How well do first-principles methods describe Mo3S3Br (R-3)?

Lattice constant c
- lab: 10.357 Å (diffraction)
- lab: 10.36 Å
- calculated, DFT (r2SCAN): 10.45 Å